Computed values

Al3PAsSb (space group P3m1) was studied in B3LYP, where its calculated band gap Eg equals 1.83 eV.
Within DFT (PBEsol), Pb2Sn2TeSSe2 (space group P4/mmm) (+0.75% biaxial strain in the (100) plane) is found to have a calculated band gap Eg of 0.00 eV.
Within DFT (PBEsol), W2SO9 (space group Cmmm) is found to have a calculated band gap Eg of 0.00 eV.
Within GW (G₀W₀@PBE), RbAuSe (space group Cmcm) (shear strain of +4.5% between the [001] and [010] directions) is found to have a calculated band gap Eg of 2.94 eV.
AgCuTa2O6 (space group R32) (uniaxial [0001] strain of +1%) was studied in DFT (r2SCAN), where its calculated band gap Eg equals 0.90 eV.
GaAlN2 (space group R3m) (+1.5% strain along [11-20], no Poisson relaxation) was studied in rSCAN, where its calculated band gap Eg equals 3.07 eV.
Within RPBE, InGaSc2N4 (space group P3m1) (P3m1 ordering, 20% unlike pairs) is found to have a calculated band gap Eg of 1.60 eV.
Within DFT (PBE), Na2NiO2 (space group Immm) (uniaxial [100] strain of +2%) is found to have a calculated band gap Eg of 0.65 eV.
BaO6BrCl (space group Cc) ((010)-plane biaxial strain: +1.6%) was studied in PBE+D3, where its calculated band gap Eg equals 3.97 eV.
Experiment gives ScNbO4 (monoclinic wolframite-type, P2/c) a band gap of 4.8 eV (powder, UV-vis diffuse reflectance). ScNbO4 (space group P-4m2) was studied in DFT (r2SCAN), where its calculated band gap Eg equals 2.24 eV.
MgZn3S2Se2 (space group Pm) was studied in HSE06+D3(BJ), where its calculated band gap Eg equals 2.71 eV.
InAl2BN4 (space group Cm) (P = 6 GPa) was studied in PBE+D2, where its calculated band gap Eg equals 2.02 eV.
Within hybrid DFT (HSE06), LiInSeTe (space group P3m1) is found to have a calculated band gap Eg of 0.86 eV.
Ti3IrSi4 (space group Pm) (uniaxial [100] strain of -0.75%) was studied in DFT-LDA, where its calculated band gap Eg equals 0.00 eV.
Measurements on Pb2ScNbO6 (alloy, Pm-3m) find a band gap of 3.2 eV (optical absorption edge). Within B3LYP, Pb2ScNbO6 (space group P4/mmm) is found to have a calculated band gap Eg of 2.88 eV.
MoSeTe (space group P-6m2) (uniaxial [1-100] strain of +1.5%) was studied in GW (G₀W₀@PBE), where its calculated band gap Eg equals 0.88 eV.